First-principles data

As measured, W (Im-3m) has a bulk modulus of 308 GPa (bcc, earlier compression experiment). r2SCAN meta-GGA gives W (tungsten) [Im-3m] a bulk modulus B of 323 GPa.

MACE-MPA-0 (machine-learned potential) predicts that In2Al3PAs4 [Cm] (remark: without LO-TO splitting) has a highest Γ-point phonon frequency of 393 cm-1.

BEEF-vdW gives Bi_Sn (site 2 of 4) in Au6CuInSn8 [P-3m1] (1 in 24) (remark: doubtful) a near-Fermi-level density of states (DOS, window half-width ≈ 0.4 eV) of 0.403 states/eV per atom.

HSE06 hybrid DFT gives In_Ge in La2NiGeO6 [C2/m] (1 in 4) (remark: not the ground state; doubtful: it includes the strain energy of another functional's geometry) a ΔE_sub of 3.3 eV.